We ran HSE on Hf$_{2}$TaTiN$_{2}$ (space group Amm2) and found that its density of states N(E) averaged over approximately E$_{F}$ ± 0.2 eV is 0.305 states/eV per atom.

When BaPdZn2 (space group R-3m) is calculated with vdW-DF-cx, the density of states N(E) averaged over approximately E$_{F}$ ± 0.2 eV is 0.600 states/eV per atom and the ⟨v$_{F}$⟩ is 4.907 10⁵ m/s.

When Li2Hg2PSb (space group R3m) (-1% uniaxial strain along [1-100]) is calculated with r²SCAN, the density of states N(E) averaged over approximately E$_{F}$ ± 0.2 eV is 0.064 states/eV per atom, the E$_{strain}$ is 0.396 meV atom⁻¹ and the σ (uniaxial, tension positive) is -0.579 GPa.

We ran GGA-PBEsol on AlB2-type magnesium diboride (+3% uniaxial strain along [11-20], other dimensions held) and found that its density of states N(E) averaged over approximately E$_{F}$ ± 0.2 eV is 0.239 states/eV per atom, its ⟨v$_{F}$⟩ is 8.338 10⁵ m/s, its E$_{strain}$ is 11.19 meV atom⁻¹ and its σ (uniaxial, tension positive) is 12.09 GPa.

When MnCu4In (space group F-43m) (+3% uniaxial strain along [110]) is calculated with r2SCAN+rVV10, the density of states N(E) averaged over approximately E$_{F}$ ± 0.2 eV is 0.318 states/eV per atom, the spin polarisation in the vicinity of the Fermi level is 24.39 %, the highest spin magnetic moment among all atomic sites is 4.281 Bohr magnetons, the E$_{strain}$ is 5.128 meV atom⁻¹ and the σ (uniaxial, tension positive) is 4.161 GPa. When unstrained MnCu4In (P63mc) is measured, the ordered moment is 4.5 μB (for Mn, at 22 K, by neutron diffraction).

We ran HSE on MgRuAgSi (space group F-43m) and found that its density of states N(E) averaged over approximately E$_{F}$ ± 0.2 eV is 0.383 states/eV per atom and its ⟨v$_{F}$⟩ is 7.567 10⁵ m/s.

When FeAu$_{3}$ (space group Pmmn) is calculated with AM05, the density of states N(E) averaged over approximately E$_{F}$ ± 0.2 eV is 0.876 states/eV per atom, the spin polarisation in the vicinity of the Fermi level is -65.44 % and the highest spin magnetic moment among all atomic sites is 3.094 Bohr magnetons. Measurements on FeAu3 (alloy, Fm-3m) find an ordered moment of 3 μB (for Fe, SQUID magnetometry).

When MoSi2 (space group P6222) (on the lattice of CrSi2) is calculated with LDA, the density of states N(E) averaged over approximately E$_{F}$ ± 0.2 eV is 0.026 states/eV per atom.

When BaCd$_{5}$ (space group P6/mmm) (on the lattice of BaAg5) is calculated with r2SCAN+SOC (remark: doubtful), the density of states N(E) averaged over approximately E$_{F}$ ± 0.2 eV is 0.356 states/eV per atom.

We ran r²SCAN on Mg4AlSn (space group P4/mmm) and found that its density of states N(E) averaged over approximately E$_{F}$ ± 0.2 eV is 0.331 states/eV per atom.

We ran r2SCAN+SOC on TaCuAl (space group I4mm) and found that its density of states N(E) averaged over approximately E$_{F}$ ± 0.2 eV is 0.399 states/eV per atom and its ⟨v$_{F}$⟩ is 5.249 10⁵ m/s.

We ran TPSS on VW2 (space group C2/m) and found that its density of states N(E) averaged over approximately E$_{F}$ ± 0.2 eV is 0.516 states/eV per atom.

We ran r²SCAN on VGe (space group P2$_{1}$3) (on the lattice of TaGe) and found that its density of states N(E) averaged over approximately E$_{F}$ ± 0.2 eV is 0.613 states/eV per atom.

When HfIn3N4 (space group Pm-3m) (+0.8% biaxial strain in the (110) plane) is calculated with GGA-PBEsol, the density of states N(E) averaged over approximately E$_{F}$ ± 0.2 eV is 0.263 states/eV per atom, the E$_{strain}$ is 1.371 meV atom⁻¹ and the average in-plane stress (tensile positive) is 2.182 GPa.

When Zr$_{2}$RuIn (space group P4/mmm) (at 16 GPa) is calculated with vdW-DF2, the density of states N(E) averaged over approximately E$_{F}$ ± 0.2 eV is 0.883 states/eV per atom and the ⟨v$_{F}$⟩ is 2.551 10⁵ m/s.

We ran r²SCAN on CdSiN$_{2}$ (space group I-4m2) (on the lattice of CdCN2) and found that its density of states N(E) averaged over approximately E$_{F}$ ± 0.2 eV is 0.069 states/eV per atom.

We ran r2SCAN+rVV10 on ordered Hf$_{0.5}$Ti$_{1.5}$N (space group Amm2) and found that its density of states N(E) averaged over approximately E$_{F}$ ± 0.2 eV is 0.440 states/eV per atom.

When IrPtGeSi (space group Pmn21) is calculated with HSE, the density of states N(E) averaged over approximately E$_{F}$ ± 0.2 eV is 0.105 states/eV per atom.

We ran HSE on Zr2Mg (space group I4/mmm) (on the lattice of Zr2Cd) and found that its density of states N(E) averaged over approximately E$_{F}$ ± 0.2 eV is 0.562 states/eV per atom and its ⟨v$_{F}$⟩ is 3.859 10⁵ m/s.

When LuNi$_{4}$Sn (space group F-43m) is calculated with r²SCAN, the density of states N(E) averaged over approximately E$_{F}$ ± 0.2 eV is 0.804 states/eV per atom, the direction-averaged Drude plasma frequency is 2.937 eV and the orientation-averaged ρλ product is 17.51 10⁻¹⁶ Ω m².

We ran GGA-PBEsol on AlAgCu$_{4}$ (space group F-43m) and found that its density of states N(E) averaged over approximately E$_{F}$ ± 0.2 eV is 0.422 states/eV per atom.

We ran r²SCAN on Ti$_{3}$Ru$_{3}$BP$_{2}$ (space group P-62m) (on the lattice of Sc3Ru3BP2) and found that its density of states N(E) averaged over approximately E$_{F}$ ± 0.2 eV is 0.921 states/eV per atom.

We ran LDA on ZrGaAl$_{2}$ (space group I4/mmm) and found that its density of states N(E) averaged over approximately E$_{F}$ ± 0.2 eV is 0.301 states/eV per atom, its ⟨v$_{F}$⟩ is 6.812 10⁵ m/s, its G$_{H}$ is 87.32 GPa, its Young's modulus (Voigt–Reuss–Hill average) is 208.8 GPa, its c$_{11}$ is 204.0 GPa and its c$_{12}$ is 111.1 GPa.

When TiTaCo$_{2}$Si$_{2}$ (space group Amm2) (-2.4% biaxial strain in the (010) plane) is calculated with GGA-PBEsol, the density of states N(E) averaged over approximately E$_{F}$ ± 0.2 eV is 0.798 states/eV per atom, the E$_{strain}$ is 5.251 meV atom⁻¹ and the average in-plane stress (tensile positive) is -2.632 GPa.

When VCrNi$_{8}$ (space group P4/m) (-2.4% biaxial strain in the (001) plane) is calculated with HSE, the density of states N(E) averaged over approximately E$_{F}$ ± 0.2 eV is 0.630 states/eV per atom, the E$_{strain}$ is 8.912 meV atom⁻¹ and the average in-plane stress (tensile positive) is -5.851 GPa.

When Ag$_{3}$Ge (space group Pm-3m) is calculated with r2SCAN+D3(BJ)+SOC, the density of states N(E) averaged over approximately E$_{F}$ ± 0.2 eV is 0.317 states/eV per atom and the ⟨v$_{F}$⟩ is 10.76 10⁵ m/s.

We ran optB86b-vdW on Ta$_{2}$Co$_{3}$Cu (space group R-3m) (+2.25% shear strain between [0001] and [1-100]) and found that its density of states N(E) averaged over approximately E$_{F}$ ± 0.2 eV is 1.079 states/eV per atom.

When Lu$_{4}$SnN$_{2}$S (space group P-6m2) (on the lattice of Sc4SnN2S) is calculated with GGA-PBEsol, the density of states N(E) averaged over approximately E$_{F}$ ± 0.2 eV is 0.244 states/eV per atom.

We ran GGA-PBEsol on Ti$_{4}$IrAg (space group P4/mmm) (at 2 GPa) and found that its density of states N(E) averaged over approximately E$_{F}$ ± 0.2 eV is 0.527 states/eV per atom.

When Ti$_{2}$Ga (space group Immm) is calculated with mBEEF, the density of states N(E) averaged over approximately E$_{F}$ ± 0.2 eV is 0.606 states/eV per atom and the ⟨v$_{F}$⟩ is 2.934 10⁵ m/s.

When Hf$_{2}$V$_{3}$Mn (space group R-3m) is calculated with HSE, the density of states N(E) averaged over approximately E$_{F}$ ± 0.2 eV is 0.790 states/eV per atom, the G$_{H}$ is 60.99 GPa, the Young's modulus (Voigt–Reuss–Hill average) is 164.3 GPa, the c$_{11}$ is 279.4 GPa, the c$_{12}$ is 128.1 GPa and the c$_{13}$ is 124.1 GPa.

We ran LDA on Ta2V3Cu (space group R-3m) and found that its density of states N(E) averaged over approximately E$_{F}$ ± 0.2 eV is 1.181 states/eV per atom.